Compound  Symmetry  Case  Method  Remark  Result  experiment
CrMoP<sub>2</sub> (chromium molybdenum phosphide)  P-6m2, hexagonal  P-6m2 ordering, 6% unlike pairs  r2SCAN+rVV10  -  electronic density of states near the Fermi level (within about 0.4 eV) 0.491 states/eV per atom  -
normal spinel MgAl<sub>2</sub>O<sub>4</sub>  -  -1% (110) biaxial strain  HSE06  -  V/N 9.3 Å³ per atom  unstrained MgAl2O4 (Fd-3m): volume 9.45 Å³/atom (diffraction)
Mn2RuInN  P4/mmm  -  SCAN  -  electronic density of states near the Fermi level (within about 0.2 eV) 0.719 states/eV per atom; spin polarisation in the vicinity of the Fermi level -14.85 %; largest local spin magnetic moment μ<sub>spin</sub> 3.469 Bohr magnetons  -
CoPd<sub>5</sub>Si<sub>3</sub> (cobalt palladium silicide)  I-4m2, tetragonal  -  r2SCAN  -  V/N 14.7 Å³ per atom  -
ordered Si<sub>0.75</sub>Ge<sub>0.25</sub>C  Cm, monoclinic  Cm ordering, 42% unlike pairs  r2SCAN  -  V/N 10.7 Å³ per atom  -
Ca<sub>2</sub>ScAgS<sub>4</sub> (calcium scandium silver sulfide)  P2/m, monoclinic  -1.2% [100] uniaxial strain  PBEsol  -  direction-averaged hole mass m<sub>h</sub> (harmonic mean) 0.522 mₑ; strain energy per atom 0.896 meV atom⁻¹; stress along the uniaxial loading direction (positive for tension) -1.109 GPa  -
Ca<sub>2</sub>NiN<sub>2</sub> (calcium nickel nitride)  C2/m, monoclinic  -1% [010] uniaxial strain  PET-OMAD-S (machine-learned potential)  -  V/N 14.6 Å³ per atom  unstrained Ca2NiN2 (I4/mmm): volume 15.56 Å³/atom (297 K, diffraction)
CaTeSe<sub>2</sub>  P4mm, tetragonal  -  LDA  doubtful: the k-mesh, or the interpolation on it, may be too coarse  electronic density of states near the Fermi level (within about 0.2 eV) 0.032 states/eV per atom  -
PdAgGa<sub>2</sub> intermetallic  P4/mmm, tetragonal  -  mBEEF  -  electronic density of states near the Fermi level (within about 0.2 eV) 0.260 states/eV per atom  -
InHBr<sub>2</sub>  I4/mcm, tetragonal  -  r2SCAN  -  V/N 27.4 Å³ per atom  -
Ga2PAs  Cm  -  HISS  -  theoretical direct band gap 2.401 eV  GaP0.5As0.5 (alloy, F-43m): smallest direct gap 2.04 eV (polycrystal, 1e+17 carriers per cm³, 300 K, electroreflectance)
MoCo<sub>4</sub>Cu intermetallic  I422, tetragonal  -  BEEF-vdW  doubtful  reflectivity R(λ = 589 nm) 63.51 %; optical constant n at 589 nm 4.078; extinction coefficient at 589 nm 4.349; optical constant n at 193 nm 1.092; extinction coefficient at 193 nm 2.328  -
Cs<sub>2</sub>H<sub>2</sub>Te  C2/c, monoclinic  -1% (010) biaxial strain  r2SCAN  -  average electron effective mass 0.57 mₑ  -
W<sub>4</sub>IrPt<sub>3</sub> intermetallic  Fmm2, orthorhombic  -  SCAN  doubtful: it includes the strain energy of another functional's geometry  enthalpy of formation -0.37 eV per atom  -
C<sub>52</sub>H<sub>32</sub>N<sub>6</sub>  P-1, triclinic  under 1 GPa  HSE06+D3(BJ)  doubtful: the cell isn't fully relaxed; without LO-TO splitting  highest Γ-point phonon frequency 3276 cm^-1  -
Cd4GeSiO8  P2/m  +2.4% biaxial strain in the (010) plane, other dimensions held  rev-vdW-DF2  doubtful  direction-averaged hole mass m<sub>h</sub> (harmonic mean) 4.149 mₑ  -
GeSSe  Ima2, orthorhombic  -  r2SCAN+rVV10  -  theoretical direct band gap 1.726 eV  -
In2Si2O7  C2/m  +1% uniaxial strain along [001]  MACE-MPA-0 (machine-learned potential)  -  strain energy per atom 0.490 meV atom⁻¹; stress along the uniaxial loading direction (positive for tension) 1.277 GPa  -
C<sub>6</sub>H<sub>6</sub>N<sub>4</sub>O<sub>2</sub>  P-1, triclinic  +2% biaxial strain parallel to (100), zero out-of-plane strain  r2SCAN+D3(BJ)  -  ⟨d<sub>NN</sub>⟩ 1.151 Å; shortest N–neighbor distance in the first coordination shell 1.012 Å; largest N–ligand distance in the first coordination shell 1.339 Å  -
Ba<sub>2</sub>IrPtSe<sub>6</sub> (barium iridium platinum selenide)  Fm-3m, cubic  -  MS0  -  electronic density of states near the Fermi level (within about 0.2 eV) 1.146 states/eV per atom  -
Ti<sub>4</sub>N<sub>2</sub>O<sub>5</sub>  I4cm, tetragonal  -  PBEsol  -  direction-averaged hole mass m<sub>h</sub> (harmonic mean) 0.713 mₑ; G<sub>H</sub> 114.6 GPa; Young's modulus E in the Hill approximation 295.6 GPa; elastic modulus C<sub>11</sub> 456.3 GPa; elastic modulus C<sub>12</sub> 138.1 GPa  -
C<sub>2</sub>HgN<sub>2</sub>  I-42d, tetragonal  under 6 GPa  HSE06+D3  -  V/N 16.2 Å³ per atom  C2HgN2 (I-42d) at ambient pressure: volume 20.64 Å³/atom (diffraction)
CuC<sub>2</sub>N<sub>3</sub>  Pnma, orthorhombic  +2% biaxial strain parallel to (001), zero out-of-plane strain  PBEsol  doubtful  direction-averaged hole mass m<sub>h</sub> (harmonic mean) 1.068 mₑ  -
brownmillerite Sr<sub>2</sub>In<sub>2</sub>O<sub>5</sub>  Ima2, orthorhombic  -0.5% [010] uniaxial strain  r2SCAN  -  average electron effective mass 0.32 mₑ  -
BSiAsN4  R3  -  PET-OMat-S (machine-learned potential)  without LO-TO splitting  highest Γ-point phonon frequency 1251 cm^-1  -
CuAsO4  C2/m  -  MGGAC  -  direction-averaged hole mass m<sub>h</sub> (harmonic mean) 3.705 mₑ  -
C2H3N  Cmc21  at 3 GPa  rVV10  -  theoretical direct band gap 6.036 eV  -
Cs<sub>2</sub>AlInC<sub>4</sub>O<sub>12</sub>  P-1, triclinic  cell parameters taken from Cs<sub>2</sub>AlGaC<sub>4</sub>O<sub>12</sub>  PBEsol  -  theoretical direct band gap 3.949 eV  -
Au<sub>2</sub>HfSSe<sub>2</sub>  C2/m, monoclinic  -  r2SCAN  -  ⟨d⟩ from the Au site to its 7 NNs 2.861 Å  -
RhNiCuAl  Pmmm  -  PET-OMat-S (machine-learned potential)  -  G<sub>H</sub> 66.00 GPa; Young's modulus E in the Hill approximation 176.1 GPa; VRH Poisson's ratio 0.334; isotropic aggregate V<sub>P</sub> 5.622 km s⁻¹; shear sound speed (polycrystalline) 2.807 km s⁻¹; Debye temperature from elastic constants 404.0 K  -
Mo2Co3Ni3  P-6m2  -  PET-OMat-S (machine-learned potential)  -  G<sub>H</sub> 109.0 GPa; Young's modulus E in the Hill approximation 283.9 GPa; elastic modulus C<sub>11</sub> 394.8 GPa; elastic modulus C<sub>12</sub> 168.1 GPa; elastic modulus C<sub>13</sub> 149.9 GPa; elastic modulus C<sub>33</sub> 422.4 GPa  -
Fe2MnNi5  Pmmm  -  SevenNet-0 (machine-learned potential)  -  G<sub>H</sub> 50.80 GPa; Young's modulus E in the Hill approximation 136.3 GPa; VRH Poisson's ratio 0.341; isotropic aggregate V<sub>P</sub> 4.977 km s⁻¹; shear sound speed (polycrystalline) 2.442 km s⁻¹; Debye temperature from elastic constants 364.8 K  -